Calculated properties

Within r2SCAN meta-GGA, AlAuS2 (R-3m) is found to have a total magnetic moment per atom of 0.00 Bohr magnetons per atom.
Within HSE06+D3, BBaHgO3 (C2/m) is found to have a calculated min. direct gap of 3.98 eV, a D_calc of 6.32 g/cc and an E_hull (compound itself excluded from the hull) of 56 meV atom⁻¹.
Within r2SCAN+rVV10, PdPtSi (I-4m2) is found to have a D_calc of 12.00 g/cc, an E_hull (compound itself excluded from the hull) of 44 meV atom⁻¹, an E_coh per atom of 5.83 eV per atom and an electronic DOS g(EF) of 0.31 per eV per atom.
fluorite-type In2Pt was studied in r2SCAN meta-GGA, where its formation energy per atom equals -0.61 eV per atom.
IO3Rb (R3m) was studied in r2SCAN meta-GGA, where its calculated electronic band gap equals 3.23 eV. In the lab, it shows a band gap of 4.0 eV (powder).
Within r2SCAN+D4, Mo2O8Po (P-3m1) is found to have a D_calc of 5.21 g/cc and an E_hull (compound itself excluded from the hull) of 38 meV atom⁻¹.
Within anisotropic Eliashberg theory in PBEsol, La2Mg (I4/mmm) is found to have an anisotropic Eliashberg Tc of 4.5 K.
Within r2SCAN+D4, AlBr4Cu (P-42c) is found to have a D_calc of 4.01 g/cc and an E_hull (compound itself excluded from the hull) of -18 meV atom⁻¹.